DFT results

| formula | symmetry | theory | result | lab value |
|---|---|---|---|---|
| Magnéli phase V5O9 | P-1 | r2SCAN+D4 | a-axis lattice constant 5.470 angstrom; cell parameter along the b axis 6.966 angstrom; cell length c 8.345 angstrom; unit-cell parameter α 69.42 °; angle between the a and c axes 74.99 °; unit-cell parameter γ 70.62 ° | a = 5.47 Å (four-circle X-ray diffraction, on the paper's own axes) |
| VNdO4 | I4_1/amd, No. 141 | PBE+D3 | a-axis lattice constant 7.368 angstrom; cell length c 6.443 angstrom | a = 7.329, c = 6.436 Å (zircon) |
| Cs | Im-3m, No. 229 | PBE | a-axis lattice constant 6.156 angstrom | a = 6.141 Å (bcc, 293 K) |
| marcasite-type OsP2 | Pnnm | r2SCAN+rVV10 | a-axis lattice constant 5.095 angstrom; cell parameter along the b axis 5.900 angstrom; cell length c 2.933 angstrom | a = 5.101, b = 5.902, c = 2.918 Å (diffraction, on the paper's own axes) |
| zinc-blende BeSe | F-43m | HSEsol | a-axis lattice constant 5.119 angstrom | a = 5.139 Å (sphalerite, 298 K) |
| PdErSb | F-43m, No. 216 | PBE+D3 | a-axis lattice constant 6.480 angstrom | a = 6.472 Å (single crystal, single-crystal X-ray diffraction) |
| fluorite-type In2Au | - | revTPSS | a-axis lattice constant 6.522 angstrom | a = 6.52 Å (fluorite, 298 K) |
| ZnEuGeS4 | Fddd, No. 70 | PBE | a-axis lattice constant 12.280 angstrom; cell parameter along the b axis 20.512 angstrom; cell length c 20.563 angstrom | a = 12.234, b = 20.398, c = 20.682 Å (296 K, diffraction, on the paper's own axes) |
| C15 Fe2Lu | Fd-3m, No. 227 | r2SCAN+D3 | a-axis lattice constant 7.172 angstrom | a = 7.222 Å (C15 Cu2Mg type) |
| stannite ZnCu2GeSe4 | I-42m, No. 121 | rVV10 | a-axis lattice constant 5.693 angstrom; cell length c 11.396 angstrom | a = 5.622, c = 11.06 Å (stannite, 300 K) |
| OsO2 | P4_2/mnm, No. 136 | r2SCAN0 | a-axis lattice constant 4.484 angstrom; cell length c 3.173 angstrom | a = 4.51, c = 3.19 Å (tetragonal) |
| Hf3Si2 | P4/mbm | PBEsol | a-axis lattice constant 6.984 angstrom; cell length c 3.605 angstrom | a = 7 Å (U3Si2 type) |
| CuBaTeF | P4/nmm, No. 129 | rev-vdW-DF2 | a-axis lattice constant 4.423 angstrom; cell length c 9.291 angstrom | a = 4.43, c = 9.371 Å (cell quoted from ICSD entry 245624) |
| La4Cu6MnS10 | P-1 | r2SCAN+rVV10 | a-axis lattice constant 6.548 angstrom; cell parameter along the b axis 7.283 angstrom; cell length c 8.787 angstrom; unit-cell parameter α 83.53 °; angle between the a and c axes 74.29 °; unit-cell parameter γ 89.92 ° | - |
| Sn4Ba8S15 | Pca2_1, No. 29 | B3LYP | a-axis lattice constant 29.450 angstrom; cell parameter along the b axis 8.881 angstrom; cell length c 25.909 angstrom | - |
| phenacite-type Ge3N4 | - | r2SCAN | a-axis lattice constant 8.057 angstrom; cell length c 3.086 angstrom | a = 8.028, c = 3.077 Å (β) |
| B2 NiTi | - | optB88-vdW | a-axis lattice constant 3.000 angstrom | a = 3.013 Å (CsCl type (B2)) |
| Bi12GeO20 | I23, No. 197 | BLYP | a-axis lattice constant 10.550 angstrom | a = 10.146 Å (body-centred cubic) |
| Ti6Na2O13 | C2/m, No. 12 | MS2 | a-axis lattice constant 15.100 angstrom; cell parameter along the b axis 3.733 angstrom; cell length c 9.187 angstrom; angle between the a and c axes 98.85 ° | - |
| rock-salt ThC | Fm-3m | PBEsol | a-axis lattice constant 5.294 angstrom | a = 5.35 Å (NaCl type) |
| CsSbSe2 | P2_1/c, No. 14 | RPBE | a-axis lattice constant 8.702 angstrom; cell parameter along the b axis 10.790 angstrom; cell length c 7.649 angstrom; angle between the a and c axes 102.62 ° | - |
| cubic Laves phase LuAl2 | Fd-3m | HSE06+D3 | a-axis lattice constant 7.621 angstrom | a = 7.742 Å (powder XRD) |
| CaC2 | I4/mmm | r2SCANh | a-axis lattice constant 3.868 angstrom; cell length c 6.391 angstrom | a = 3.89, c = 6.38 Å (I, tetragonal) |
| orthorhombic perovskite ScSmO3 | - | RPBE | a-axis lattice constant 5.844 angstrom; cell parameter along the b axis 8.129 angstrom; cell length c 5.590 angstrom | a = 5.759, b = 7.963, c = 5.528 Å (orthorhombic perovskite, Pnma setting, powder X-ray diffraction, on the paper's own axes) |